zirconia (No. 137), uniaxial strain ∥ [100]: +3% by TM -> strain energy 6.801 meV/atom, tension-positive uniaxial stress 6.464 GPa
Ti4TaCo3 (No. 123), uniaxial strain ∥ [110]: +1.6% by DFT-HSE06 -> calculated Eg 0.00 eV
full-Heusler Co2MnGa by HSE12 -> calculated Eg 0.00 eV; vs observed: band gap 0 eV (a metal, no gap)
AgBC4N4 (P-43m), +2.25% uniaxial strain along [111] by DFT-r2SCAN (remark: without LO-TO splitting) -> ω_max(Γ) 2322 1/cm
Ag2CdVTe4 (I-42m), -1.5% uniaxial strain along [001] by HISS (remark: doubtful: it relaxed to a cell whose proportions differ from the given one's by over 8%) -> calculated Eg 0.00 eV
Hf2ZnCd (No. 123) by SCAN (remark: doubtful: the average over energy may be far from the value at the Fermi level itself, and can even change the other way) -> electronic density of states near the Fermi level (within about 0.2 eV) 0.766 states/eV per atom
Ag4RhCu (No. 97) by DFT-PBEsol -> minimum optical phonon frequency ω_min at the Γ point (imaginary modes negative) 46.81 1/cm
LaLuSe2F2 (No. 38) by PET-MAD-S 1.6 (machine-learned potential) -> highest Gamma-point phonon wavenumber of the calculated cell 432.5 1/cm, E_mix (ref. LuSeF and LaSeF, both Cmcm) 35.56 meV/atom
Ba2La2O2S3 (No. 12) by DFT-PBEsol (remark: doubtful: it relaxed to a cell whose proportions differ from the given one's by over 8%) -> directionally averaged hole effective mass (harmonic mean) 1.997 m_e, Hill-averaged shear modulus GH 22.07 GPa, Hill-averaged Young's modulus 56.52 GPa, Hill-averaged Poisson ratio 0.281, aggregate compressional wave velocity VP 3.806 km/s
ZrTeHI (No. 160) by HSE06+D3 (remark: without LO-TO splitting) -> ω_max(Γ) 979 1/cm
HfNi2Si2 (No. 139), at 5 GPa by DFT-r2SCAN -> lattice constant a 3.688 angstrom, c lattice constant 9.568 angstrom, calculated density 8.985 g/cm^3, nearest-neighbor distance averaged over all atoms 2.353 angstrom, minimum first-shell coordination distance d_min of Hf 2.846 angstrom, longest center-to-vertex distance in the Hf coordination polyhedron 3.020 angstrom
Ru2Ni4Al3Ge3 (No. 139) by SevenNet-0 (machine-learned potential) -> formation energy from the elements -0.45 eV per atom
Ag2POF5 (No. 44) by SevenNet-0 (machine-learned potential) -> atomic volume 16.8 Å^3/atom
HfZnIn2 (No. 12) by rev-vdW-DF2 -> atomic volume 19.8 Å^3/atom
AlInSi2O7 (No. 5) by DFT (LDA) -> K0 186 GPa
HfO2 (C2/m) by vdW-DF3-opt2 -> atomic volume 14.5 Å^3/atom; vs observed: HfO2 (P21/c): volume 11.53 Å³/atom (diffraction)